In2Ga2SSe3 (space group P3m1), Ge substituting for Ga (site 2 of 2), 1 in 8 by PBE+D3(BJ) => lattice constant a 3.874 Å, c-axis lattice parameter 16.30 Å, average distance from the dopant site to its 4 nearest neighbors 2.604 Å, per-atom volume change ΔV/V0 0.558 %
Cd3S2Se (space group C2/m, monoclinic) by optB88-vdW => ΔHf -0.66 eV/atom
intermetallic Mg2Pb(10-10) (space group P-3m1, trigonal), 11.7-Å-thick slab by DFT (r2SCAN) => surface formation energy 0.53 J/m2
intermetallic LuNiZnIn (space group F-43m, cubic) by DFT-PBEsol => lattice constant a 6.461 Å, volumetric mass density 10.19 g cm⁻³, mean nearest-neighbour distance 2.798 Å, shortest interatomic contact 2.798 Å
InAl2Sb3 (indium aluminum antimonide) (space group P3m1, trigonal) by mBJ => theoretical largest Eg near the Fermi energy 1.367 eV, theoretical HOMO-LUMO gap 1.367 eV
WSiGe(010) (space group Pmmn, orthorhombic), 16.1-Å-thick slab by DFT (r2SCAN) => density of states within about 0.2 eV of the Fermi energy 0.442 states/eV per atom
TiGeSi2O8 (space group Immm, orthorhombic), substitutional nitrogen on the oxygen site (next to 2 Si and 1 Ti), 1-in-24 replacement by DFT (r2SCAN) (remark: doubtful) => largest atomic spin magnetic moment 0.591 Bohr magnetons
NbMoS4 (niobium molybdenum sulfide), substitutional bismuth on the molybdenum site in a sheet, with 25% bismuth and -1% equibiaxial strain in the sheet plane by GFN1-xTB (tight binding) => density of states within about 0.4 eV of the Fermi energy 0.434 states/eV per atom
In2GaAlO6 (space group P-6m2), Hg substituting for In, 1 in 6 by DFT-PBE => net μ_spin per cell 1 Bohr magnetons, largest atomic spin magnetic moment 0.136 Bohr magnetons
β-FeB (space group Pnma, orthorhombic) by DFT-PBEsol => density of states within about 0.4 eV of the Fermi energy 0.794 states/eV per atom, spin polarization near EF -64.68 %, largest atomic spin magnetic moment 1.184 Bohr magnetons [observed: ordered moment = 1.1 μB (for Fe, 4 K, magnetisation)]
ordered Ta0.5Nb0.5Tc, (110)-cut slab, around 9 angstroms thick, outermost tantalum swapped out for hafnium by DFT-PBE => mean nearest-neighbour distance 2.683 Å, thickness between the outermost atoms 6.948 Å, minimum distance d_min from a substitution site to any atom in the rest of the slab 2.793 Å
TaWO4 (tantalum tungsten oxide) (space group Cmmm, orthorhombic), (100) surface plane, 14.0-Å-thick slab by DFT-PBE (remark: doubtful: it includes the strain energy of another functional's geometry) => surface formation energy 1.34 J/m2
SiC(10-10) (space group P63/mmc, hexagonal), 5.0-Å-thick slab by DFT-PBE (remark: doubtful) => density of states within about 0.2 eV of the Fermi energy 0.152 states/eV per atom
MgZn5O6 (magnesium zinc oxide) (space group R3, rhombohedral), substitutional lithium on the zinc site (site 1 of 3), 1-in-20 replacement by DFT (LDA) => lattice constant a 5.532 Å, c-axis lattice parameter 15.42 Å, average distance from the dopant site to its 4 nearest neighbors 1.941 Å, per-atom volume change ΔV/V0 -0.738 %
lautite (CuAsS) (space group Pnma, orthorhombic) by rSCAN => density of states within about 0.4 eV of the Fermi energy 0.077 states/eV per atom
Ti5TaAl2C4 (titanium tantalum aluminum carbide) (space group P3m1, trigonal) by rev-vdW-DF2 (remark: doubtful: it includes the strain energy of another functional's geometry) => ΔHf -0.85 eV/atom
InGa2Al3PN5 (space group Cm) by PET-MAD-S 1.6 (machine-learned potential) => polycrystalline shear modulus in the Voigt-Reuss-Hill approximation 86.23 GPa, Young's modulus (Voigt–Reuss–Hill average) 218.6 GPa, maximum zone-centre phonon frequency ω_max of the modelled cell 772.2 1/cm, enthalpy of mixing ΔH_mix from the P1 end members InGa2Al3P6 and InGa2Al3N6 204.7 meV per atom, ν_VRH 0.267, empirical-model Hv 13.02 GPa
VNbC2 (vanadium niobium carbide) (space group P-6m2, hexagonal), neutral niobium on the vanadium site, 36 atoms per supercell, pure elements as reference by DFT-PBEsol => ΔEf -0.07 eV
VMnC (vanadium manganese carbide) (space group I-4m2, tetragonal), (100) surface plane, 7.9-Å-thick slab by DFT-PBEsol (remark: doubtful) => mean nearest-neighbour distance 1.915 Å, slab thickness between the outermost nuclei 6.329 Å, shortest interatomic contact 1.826 Å
ordered Hf0.5Zr0.5O2(010) (space group Pmmn, orthorhombic), 7.2-Å-thick slab by PET-MAD-S 1.6 (machine-learned potential) => surface formation energy 1.23 J/m2
Si2GeC (space group P-4m2) by PET-MAD-S 1.6 (machine-learned potential) (remark: doubtful: the cell and its end members may not have kept one structure) => enthalpy of mixing ΔH_mix from the F-43m end members SiC and SiGe 436.5 meV per atom
InYAl2N4 (indium yttrium aluminum nitride) (space group P3m1, trigonal) by PET-OMAD-S+D3(BJ) (machine-learned potential) => volume 13.2 Å^3/atom
ordered Sn0.5Si0.5O2(110) (space group I41/amd, tetragonal), 4.6-Å-thick slab by DFT-PBE => mean nearest-neighbour distance 1.749 Å, slab thickness between the outermost nuclei 4.338 Å, shortest interatomic contact 1.684 Å
Mg6CuSb (space group Amm2), Cd substituting for Mg (next to 2 Cu and 10 Mg), 16.7% Cd by DFT (r2SCAN) => density of states within about 0.4 eV of the Fermi energy 0.286 states/eV per atom
B2 ScAg(110), 4.9-Å-thick slab by DFT-PBE => mean nearest-neighbour distance 2.813 Å, slab thickness between the outermost nuclei 2.316 Å, shortest interatomic contact 2.813 Å
NaFeF3 (sodium iron fluoride) (space group Cmcm, orthorhombic), (110) surface plane, 6.0-Å-thick slab by DFT-PBE (remark: doubtful: differences from other cells or methods may come from unequal k-meshes, smearings or other settings) => largest atomic spin magnetic moment 3.280 Bohr magnetons
Ti2InC (titanium indium carbide) (space group P63/mmc, hexagonal), neutral titanium-site vacancy, 32 atoms per supercell, pure elements as reference by PET-MAD-S 1.6 (machine-learned potential) => ΔEf 4.57 eV
Li2CdGeSe4 (space group I-42m, tetragonal), substitutional indium on the cadmium site, 1-in-5 replacement by WC (remark: doubtful: it includes the strain energy of another functional's geometry) => substitutional energy 0.35 eV
ThCr2Si2-type BaRh2As2 (space group I4/mmm), (101) surface, 11.5 Å film by DFT (r2SCAN) => mean nearest-neighbour distance 2.580 Å, slab thickness between the outermost nuclei 10.58 Å, shortest interatomic contact 2.349 Å
intermetallic PtNiCu6 (space group P4/mmm, tetragonal), substitutional gallium on the nickel site, 1-in-4 replacement by DFT (r2SCAN) (remark: doubtful: it includes the strain energy of another functional's geometry) => substitutional energy -0.86 eV
intermetallic Fe2Co3Ag3 (space group P4mm, tetragonal) by PET-OMat-S (machine-learned potential) => polycrystalline shear modulus in the Voigt-Reuss-Hill approximation 42.74 GPa, Young's modulus (Voigt–Reuss–Hill average) 114.7 GPa, stiffness matrix element C11 159.8 GPa, stiffness matrix element C12 98.52 GPa, stiffness matrix element C13 107.3 GPa, stiffness matrix element C33 142.3 GPa
SnPtS2Se2 (space group Pm), sheet, 1 layer by PBE+D3(BJ) => orientationally averaged effective hole mass (harmonic average) 0.398 m_e